formula, symmetry, system, theory, remark, result, measured
CdIPSr, Pmm2, "Hg dopant on a Cd site (Hg_{Cd}), 1-in-8 replacement", GGA-PBEsol, -, calculated max. energy gap near EF 0.991 eV; calculated energy gap between occupied and unoccupied states 0.991 eV, -
Al2GaInO6, R3, "neutral In-on-Ga antisite (In_{Ga}), calculated in a cell of 40 atoms", GGA-PBE, -, calculated max. energy gap near EF 3.090 eV; calculated energy gap between occupied and unoccupied states 3.090 eV, -
Al2InN3, Cm, "neutral N vacancy (V_{N}) (site 5 of 6), calculated in a cell of 36 atoms", GGA-PBE, -, calculated max. energy gap near EF 2.154 eV; calculated energy gap between occupied and unoccupied states 0.000 eV, -
MgO4SiZn, Imma, "neutral O vacancy (V_{O}) (next to 1 Mg, 2 Si and 1 Zn), calculated in a cell of 28 atoms", HSE06+D3(BJ), -, calculated max. energy gap near EF 3.076 eV; calculated energy gap between occupied and unoccupied states 3.076 eV, -
Ga3In2N5, R3m, -, GGA-PBE, -, calculated max. energy gap near EF 0.232 eV; calculated energy gap between occupied and unoccupied states 0.232 eV, "Ga3In2N5 (alloy, P63mc): band gap 2.05 eV (film, optical transmission)"
GeSi2, C2/m, -, r²SCAN, -, calculated max. energy gap near EF 0.754 eV; calculated energy gap between occupied and unoccupied states 0.754 eV, -
BiS3Sb3Te3, -, atomically thin sheet, HSE06@PBE, -, calculated max. energy gap near EF 1.120 eV; calculated energy gap between occupied and unoccupied states 1.120 eV, -
Ge3N8Si3, R3, -, GGA-PBE, -, calculated max. energy gap near EF 2.840 eV; calculated energy gap between occupied and unoccupied states 2.840 eV, -
Cd3SSe3Zn, R3m, "neutral Se vacancy (V_{Se}), calculated in a cell of 32 atoms", GGA-PBE, -, calculated max. energy gap near EF 1.423 eV; calculated energy gap between occupied and unoccupied states 1.423 eV, -
HfZr3S8, P1, "neutral F interstitial, 24-atom cell", HSE06@PBE, doubtful, calculated max. energy gap near EF 0.791 eV, -
HfS3SeSn, P3m1, "As dopant on a S site (As_{S}) (site 2 of 3), 1-in-12 replacement", optB88-vdW, -, calculated max. energy gap near EF 0.285 eV; calculated energy gap between occupied and unoccupied states 0.000 eV, -
MoS4Se2W2, -, atomically thin sheet, AM05, -, calculated max. energy gap near EF 1.632 eV; calculated energy gap between occupied and unoccupied states 1.632 eV, -
Br3Cs2I3Zr, R3m, "neutral Zr vacancy (V_{Zr}), calculated in a cell of 36 atoms", r²SCAN, -, calculated max. energy gap near EF 0.676 eV; calculated energy gap between occupied and unoccupied states 0.654 eV, -
NbO4Y, P21, "neutral O vacancy (V_{O}) (next to 2 Nb, 3 O and 2 Y), calculated in a cell of 24 atoms", LDA, -, calculated max. energy gap near EF 2.262 eV; calculated energy gap between occupied and unoccupied states 0.073 eV, "undoped NbO4Y (monoclinic fergusonite, C2/c): band gap 4.55 eV (powder, UV-vis diffuse reflectance)"
O6Si2Ti, C222, -, HSE, -, calculated max. energy gap near EF 6.095 eV; calculated energy gap between occupied and unoccupied states 6.095 eV, -
CuNaO2, C2/m, "F dopant on an O site (F_{O}), doped with 25% fluorine", revTPSS, -, calculated max. energy gap near EF 1.843 eV; calculated energy gap between occupied and unoccupied states 0.000 eV, -